Calculated properties

Formula	Symmetry	measured	Method	Remark	Result
tetragonal Ru4Al3B2(100)	P4/mmm, no. 123	-	RPBE	on (100), O next to Al, H to Ru	dissociative adsorption barrier of gas-phase H2O (RPBE) 0.37 eV; dissociation barrier of adsorbed H2O (RPBE) 0.78 eV; DFT-RPBE transition state energy for dissociative chemisorption of H2O 0.37 eV
orthorhombic yttrium indate (YInO3)	Pnma, no. 62	-	r2SCAN+rVV10	-	total magnetic moment per atom 0.00 Bohr magnetons per atom
tetragonal La4AsS3	I4/mmm, no. 139	-	r2SCAN+rVV10	-	calculated density 5.74 g/cc; formation energy with respect to competing phases 3 meV/atom; cohesive energy 5.97 eV per atom; N(E_F) 0.49 per eV per atom
orthorhombic perovskite sodium metatantalate(101)	Pnma, no. 62	-	r²SCAN	-	ionization energy 5.58 eV
monoclinic SrPbO2	P2_1/m, no. 11	-	r²SCAN	-	compression modulus 22 GPa
A-site-ordered perovskite YCu3V4O12	-	-	r²SCAN	-	shear modulus 114 GPa; Young's modulus 296 GPa
A15 V3Ge(100)	-	-	r²SCAN	-	surface energy per unit area 2.28 J m⁻²
monoclinic YBiFe6(BO3)8	P2, no. 3	-	r2SCAN+U	-	shear modulus 63 GPa; Young's modulus 169 GPa
monoclinic Cs3In2I7	C2/m, no. 12	-	r2SCANh	-	formation energy -1.22 eV per atom
monoclinic Ta2MoS6	Cm, no. 8	-	r2SCAN+rVV10	-	calculated density 6.32 g/cc; formation energy with respect to competing phases 15 meV/atom; cohesive energy 5.69 eV per atom; N(E_F) 0.42 per eV per atom
alpha-tetraphosphorus heptasulfide	-	-	HSE	-	calculated band gap 3.41 eV
NaNd3MnTi3O12	P1	-	r2SCAN+U	-	cell volume per atom 12.0 A^3/atom
tetragonal diiron arsenide (Fe2As)	P4/nmm, no. 129	bulk modulus 168.6 GPa (high-pressure synchrotron X-ray diffraction)	r²SCAN	-	compression modulus 107 GPa
lisiguangite (BiCuPtS3)	-	-	HSE	-	calculated minimum vertical gap between the valence and conduction bands 1.32 eV; calculated fundamental gap including spin–orbit effects 0.96 eV
trigonal SrAs2O6	P-31m, no. 162	-	HSE	-	calculated minimum vertical gap between the valence and conduction bands 5.87 eV; calculated fundamental gap including spin–orbit effects 5.60 eV
tetragonal Fe6CoSi(111)	P4/mmm, no. 123	-	r²SCAN	-	surface energy per unit area 2.45 J m⁻²